First-principles data

At the DFT (r2SCAN) level, Ca7In3O2 (space group Cmmm, No. 65) (at 1.5 GPa) shows an a-axis lattice constant of 4.773 Å, a unit-cell edge length b of 23.68 Å, a unit cell dimension c of 4.893 Å, a ρ of 3.945 g/cc, a mean NN distance of 2.590 Å and a d_min(O–first shell) of 2.325 Å.
According to r²SCAN+D3(BJ), HfZrSeS5 (space group Pm) has an a-axis lattice constant of 5.121 Å, a unit-cell edge length b of 3.628 Å, a unit cell dimension c of 9.187 Å, a ρ of 4.998 g/cc, a mean NN distance of 2.364 Å and an interaxial angle β in the conventional cell of 97.72 degrees.
According to DFT (r2SCAN), defect chalcopyrite HgGa2Se4 (space group I-4) has an a-axis lattice constant of 5.811 Å, a unit cell dimension c of 10.85 Å, a ρ of 5.947 g/cc, a mean NN distance of 2.460 Å, a d_min(Hg–first shell) of 2.677 Å and a longest Hg bond length in the first coordination shell of 2.677 Å. When it is measured, a = 5.715, c = 10.78 Å (defect chalcopyrite, 298 K) and the density is 6.1 g/cm³ (tetragonal).
According to DFT (r2SCAN), MnCo2Al (space group Fm-3m, No. 225) has an a-axis lattice constant of 5.661 Å, a ρ of 7.313 g/cc and a mean NN distance of 2.451 Å. As measured, MnCo2Al (Fm-3m) has a = 5.755 Å.
According to r²SCAN+D3(BJ), AgSbS16F6 (space group C2/c) (at 1 GPa) has an a-axis lattice constant of 16.83 Å, a unit-cell edge length b of 7.693 Å, a unit cell dimension c of 15.30 Å, a ρ of 2.941 g/cc, a mean NN distance of 2.029 Å and a d_min(Sb–first shell) of 1.890 Å. Measurements on AgSbS16F6 (C2/c) find a = 17.535, b = 7.846, c = 15.675 Å (single crystal, single-crystal X-ray diffraction, on the paper's own axes).
At the DFT (r2SCAN) level, Sc3RuCoGa4 (space group P-6, No. 174) (-2.4% biaxial strain in the (0001) plane) shows an a-axis lattice constant of 7.055 Å, a unit cell dimension c of 3.349 Å, a ρ of 6.601 g/cc, a mean NN distance of 2.584 Å, a d_min(Sc–first shell) of 2.630 Å and a longest Sc bond length in the first coordination shell of 3.349 Å.
At the DFT (r2SCAN) level, PdAg2Sn4 (space group C2/m, No. 12) shows an a-axis lattice constant of 13.05 Å, a unit-cell edge length b of 4.346 Å, a unit cell dimension c of 5.721 Å, a ρ of 8.424 g/cc, a mean NN distance of 2.750 Å and an interaxial angle β in the conventional cell of 104.4 degrees.
According to DFT (PBEsol), FeCo3Al2 (space group P4/mmm, No. 123) has an a-axis lattice constant of 2.824 Å, a unit cell dimension c of 8.437 Å, a ρ of 7.072 g/cc, a mean NN distance of 2.429 Å, a d_min(Al–first shell) of 2.450 Å and a longest Al bond length in the first coordination shell of 2.469 Å.